| Crystal | Space group | System | experiment | Functional | Remark | Magnetic moment [μB/atom] |
|---|---|---|---|---|---|---|
| Ir6FeHf | Fm-3m, No. 225 | same cell size and shape as HfTaIr6 | - | DFT (r2SCAN) | - | 0.46 |
| CoPt3 | Pm-3m | - | saturation moment per atom 0.7 μB | PBEsol+SOC | - | 0.69 |
| MgZr4Co5 | P4/mmm | - | - | MS1 | doubtful | 0.45 |
| GaIrRuCr | R3m, No. 160 | [1-100] axis strained uniaxially by -2% | - | DFT (PBEsol) | - | 0.00 |
| In3MnSr | Pm-3m, No. 221 | [001] axis strained uniaxially by +2% | - | N12-SX | - | 0.00 |
| MoNb2Se4Te2 | P3m1, No. 156 | - | - | rVV10 | - | 0.11 |
| BaCuCrAs2 | I-4m2 | spins parallel | - | HISS | - | 0.60 |
| Ti2Mo5Co | Pmmm | +3% uniaxial strain along [100] | - | hybrid DFT (HSE06) | - | 0.15 |
| Rh5Fe | P4/mmm | - | - | r2SCAN+SOC | not the ground state | 0.54 |
| CoRu3TaTi3 | P4mm, No. 99 | - | - | DFT (PBEsol) | - | 0.18 |
| Cu2FeMnTe4 | P-42m, No. 111 | - | - | DFT (PBEsol) | - | 0.00 |
| Fe5BGe2 | I4/mcm, No. 140 | - | - | DFT (r2SCAN) | - | 1.40 |
| Sc2ZrTiCo4 | P4/mmm | +2.4% biaxial strain in the (100) plane | - | r2SCAN+rVV10 | doubtful | 0.28 |
| Ga4Ni5Mn | P4/mmm, No. 123 | - | - | AM05 | - | 0.42 |
| MnFe6Co | P4/mmm | +1.5% uniaxial strain along [001] | - | DFT (PBEsol) | - | 2.01 |
| CuV4Te8 | F-43m, No. 216 | - | - | mBEEF | - | 0.54 |
| CuCa4O5 | I4/m, No. 87 | - | - | BEEF-vdW | - | 0.10 |
| InCo | Pm-3m, No. 221 | - | - | vdW-DF-cx | - | 0.15 |
| CoCu4Al2 | R-3m | - | - | AM05 | - | 0.09 |
| PbSnFe | Ima2, No. 46 | spin-polarized, FM | - | DFT (PBEsol) | - | 0.61 |
| UNCl | P4/nmm, No. 129 | [001] axis strained uniaxially by +3% | - | DFT (PBEsol) | - | 0.67 |
| VHf2S6 | R-3, No. 148 | - | - | r2SCAN+D3(BJ) | - | 0.11 |
| In6CuCo5 | Cmmm, No. 65 | - | - | DFT (r2SCAN) | - | 0.43 |
| Pb3Mn5S8 | P3m1 | - | - | DFT (r2SCAN) | not the ground state | 1.56 |
| Al3Cr | I4/mmm, No. 139 | [001] axis strained uniaxially by -1% | - | DFT (PBEsol) | not the ground state | 0.51 |
| CdZnCo2La2 | P-3m1, No. 164 | same cell size and shape as La2Pd2ZnCd | - | hybrid DFT (HSE06) | - | 0.60 |
| AlFe7 | I4/mmm, No. 139 | +3.6% biaxial strain in (001), no Poisson relaxation | - | DFT (LDA) | - | 1.71 |
| 1:2 ordered perovskite Nb2NiBa3O9 | - | -2.25% strain along the [11-20] axis, no transverse cell relaxation | unstrained Nb2NiBa3O9 (P-3m1): saturation moment per atom 0.1467 μB (polycrystal, in a saturating field, 1.4 K, high-field DC magnetization) | DFT (PBEsol) | - | 0.13 |
| stannite-type SnMnCu2S4 | - | - | saturation moment per atom 0.5875 μB (in a saturating field, 1.4 K, vibrating-sample magnetometry) | DFT (LDA) | - | 0.59 |
| Cu2FeMgN | P4/mmm, No. 123 | - | - | TM | - | 0.00 |
| Al2Rh4MnCr | P4/mmm, No. 123 | - | - | DFT (r2SCAN) | - | 0.90 |
| MnTl2SiTe4 | I-42m, No. 121 | - | - | GAM | - | 0.00 |